Crystal, Space group, System, Functional, Remark, Highest optical phonon frequency at Γ [1/cm], lab value
hafnium chromium nitride (Hf5CrN6), "P4/mmm, No. 123", -, MACE-MPA-0 (machine-learned potential), without LO-TO splitting, 582, -
NiO, P42/mmc, -2% uniaxial strain along [100], DFT (PBE), without LO-TO splitting, 642, "unstrained NiO (R-3m): highest zone-centre phonon 398.6 cm⁻¹ (295 K, infrared reflectivity)"
ordered Sn0.125Ge0.875, "P-43m, No. 215", -, GFN1-xTB (tight binding), without LO-TO splitting, 230, "Sn0.125Ge0.875 (alloy, diamond cubic, biaxially strained, Fd-3m): highest zone-centre phonon 291.1 cm⁻¹ (film, 300 K, Raman spectroscopy)"
fluorite-type CoSi2, Fm-3m, "+1% uniaxial strain along [111], other dimensions held", DFT (PBE), without LO-TO splitting, 325, -
ordered In0.5Al0.5Sb, "P-4m2, No. 115", at 2 gigapascals, DFT (r2SCAN), without LO-TO splitting, 324, -
trigonal Se, P3221, -, MACE-MPA-0+D3(BJ) (machine-learned potential), doubtful: it relaxed to a cell whose proportions differ from the given one's by over 8%; without LO-TO splitting, 205, "highest zone-centre phonon 236 cm⁻¹ (chain-structured selenium, powder, Raman spectroscopy)"
gamma-TiAl, -, +1% [100] uniaxial strain, DFT (PBEsol), without LO-TO splitting, 309, -
ordered Sn0.5Ge0.5C3, "P-42m, No. 111", -, DFT (r2SCAN), without LO-TO splitting, 997, -
ordered Si0.5Sn0.5O2, "P-4m2, No. 115", -, DFT (PBEsol), without LO-TO splitting, 782, -
iron selenide (FeSe), -, "ultrathin sheet, +0.5% equibiaxial in-plane strain", MACE-MPA-0 (machine-learned potential), without LO-TO splitting, 276, -
titanium nitride (TiN), -, +2% axial strain along [001] at fixed cross-section, r2SCAN+D3(BJ)-ATM, without LO-TO splitting, 527, -
Ni2PBr, "P-4m2, No. 115", -, DFT (PBEsol), without LO-TO splitting, 469, -
strontium hafnium zirconium oxide (Sr2HfZrO6), "Fm-3m, No. 225", -, DFT (PBEsol), without LO-TO splitting, 863, -
intermetallic Ag3Cu2In, "P-6m2, No. 187", -, PW91, without LO-TO splitting, 208, -
Si2GeSn, P3m1, -3% biaxial strain in the (0001) plane, DFT (r2SCAN), without LO-TO splitting, 400, -
magnesium thallium arsenide (MgTl2As2), "R-3m, No. 166", -, DFT (PBE), without LO-TO splitting, 179, -
BaFCl, "F-43m, No. 216", at the lattice parameters of SrFCl, DFT (PBE), without LO-TO splitting, 256, -
rhombohedral graphite (C), "R-3m, No. 166", -, r2SCAN+rVV10, without LO-TO splitting, 1590, "C (diamond, Fd-3m): highest zone-centre phonon 1332.3 cm⁻¹ (Raman)"
PdNiGeSi, P4mm, -, SevenNet-0 (machine-learned potential), without LO-TO splitting, 278, -
fluorite-type LuH2, Fm-3m, -0.5% biaxial strain in the (111) plane, DFT (PBE), without LO-TO splitting, 1190, "unstrained LuH2 (Fm-3m): highest zone-centre phonon 1200 cm⁻¹ (powder, Raman spectroscopy)"
yttrium palladium germanide (YPd3Ge), "P4mm, No. 99", -, DFT (PBEsol), without LO-TO splitting, 296, -
ordered Sn0.2Si0.8C, "P3m1, No. 156", -, GFN1-xTB (tight binding), without LO-TO splitting, 864, -
L21 TaRu2Al, -, -, DFT (LDA), without LO-TO splitting, 310, -
PdSe, P63/mmc, -, WC, without LO-TO splitting, 190, -